Formula, Space group, System, Method, Result, experiment
Li8 O6 Rh1, P63cm, -, MACE-MPA-0 (machine-learned potential), shear modulus (Hill average) 33.43 GPa; Young's modulus (Hill average) 87.47 GPa; elastic constant C11 125.5 GPa; elastic constant C12 65.18 GPa; elastic constant C13 52.98 GPa; elastic constant C33 99.43 GPa, -
ordered InTe0.5Se0.5, P3m1, -, rev-vdW-DF2, shear modulus (Hill average) 13.07 GPa; Young's modulus (Hill average) 33.14 GPa; elastic constant C11 54.26 GPa; elastic constant C12 18.33 GPa; elastic constant C13 12.55 GPa; elastic constant C33 29.83 GPa, -
ordered Mg0.5Zn0.5Se, P3m1, -, SevenNet-0 (machine-learned potential), shear modulus (Hill average) 19.06 GPa; Young's modulus (Hill average) 50.71 GPa; elastic constant C11 75.29 GPa; elastic constant C12 39.15 GPa; elastic constant C13 32.82 GPa; elastic constant C33 88.60 GPa, -
Al2 La3 O9 Sc1, P4/mmm, -, PET-OMat-S (machine-learned potential), shear modulus (Hill average) 56.80 GPa; Young's modulus (Hill average) 154.0 GPa; elastic constant C11 323.2 GPa; elastic constant C12 99.81 GPa; elastic constant C13 104.7 GPa; elastic constant C33 331.5 GPa, -
KMgNdHg, F-43m, -, PET-OMat-S (machine-learned potential), shear modulus (Hill average) 11.38 GPa; Young's modulus (Hill average) 29.76 GPa; elastic constant C11 33.12 GPa; elastic constant C12 22.01 GPa; elastic constant C44 18.33 GPa; Poisson's ratio (Hill average) 0.307, -
In2Ga3AlSb6, P3m1, -, PET-MAD-S 1.6 (machine-learned potential), shear modulus (Hill average) 25.55 GPa; Young's modulus (Hill average) 64.75 GPa; elastic constant C11 83.42 GPa; elastic constant C12 30.79 GPa; elastic constant C13 22.46 GPa; elastic constant C33 98.69 GPa, -
Br1 K1, Fm-3m, on the lattice of KI, PBE+D3(BJ), shear modulus (Hill average) 7.10 GPa; Young's modulus (Hill average) 16.67 GPa; elastic constant C11 17.77 GPa; elastic constant C12 3.88 GPa; elastic constant C44 7.21 GPa, "unstrained Br1 K1 (cubic, Fm-3m): Young's modulus 26.9 GPa (single crystal); unstrained Br1 K1 (rock salt, Fm-3m): shear modulus 7.86 GPa (300 K, Hill average of single-crystal constants, ultrasonic pulse)"
AlSb, F-43m, -, r2SCAN+D3(BJ), shear modulus (Hill average) 32.62 GPa; Young's modulus (Hill average) 82.36 GPa; elastic constant C11 87.91 GPa; elastic constant C12 42.75 GPa; elastic constant C44 41.74 GPa, "shear modulus 31.9 GPa, Young's modulus 79.4 GPa (zincblende, isotropic polycrystal average), C11 89.4 GPa (300 K), C12 43.4 GPa (single crystal, 300 K), C44 41.6 GPa (cubic ZnS structure)"
As2 Ba1 Ca2, P-3m1, -, PET-OMat-S (machine-learned potential), shear modulus (Hill average) 21.29 GPa; Young's modulus (Hill average) 53.18 GPa; elastic constant C11 64.22 GPa; elastic constant C12 27.67 GPa; elastic constant C13 21.53 GPa; elastic constant C33 51.23 GPa, -
zinc-blende InN, -, at 3 GPa, GFN1-xTB (tight binding), shear modulus (Hill average) 31.47 GPa; Young's modulus (Hill average) 84.65 GPa; enthalpy relative to the wurtzite structure -9.51 meV/atom, -
Fe1 Ni6 Pt1, P4/mmm, -, EAM (force field), shear modulus (Hill average) 70.99 GPa; Young's modulus (Hill average) 188.9 GPa; elastic constant C11 241.7 GPa; elastic constant C12 158.4 GPa; elastic constant C13 163.8 GPa; elastic constant C33 218.5 GPa, -
Ga2AlBAs4, Pm, -, PET-OMat-S+D3(BJ) (machine-learned potential), shear modulus (Hill average) 47.33 GPa; Young's modulus (Hill average) 118.0 GPa, -
ordered Al2.5In1.5PSb2Bi, Cm, -, PET-OMat-S (machine-learned potential), shear modulus (Hill average) 23.59 GPa; Young's modulus (Hill average) 60.34 GPa, -
C3 Nb2 Ta1, C2/m, C2/m order, PET-OMat-S (machine-learned potential), shear modulus (Hill average) 164.6 GPa; Young's modulus (Hill average) 416.2 GPa; highest zone-centre vibration of the computed cell 645.3 cm⁻¹; energy relative to the Immm order -0.118 meV/atom, -
Cd1 Se3 Zn2, P3m1, -, PET-OMAD-S (machine-learned potential), shear modulus (Hill average) 22.40 GPa; Young's modulus (Hill average) 59.43 GPa; elastic constant C11 90.44 GPa; elastic constant C12 40.07 GPa; elastic constant C13 37.00 GPa; elastic constant C33 105.5 GPa, -
Mn3 Mo3 Sn2, Pm, -, MACE-MPA-0 (machine-learned potential), shear modulus (Hill average) 46.96 GPa; Young's modulus (Hill average) 123.8 GPa, -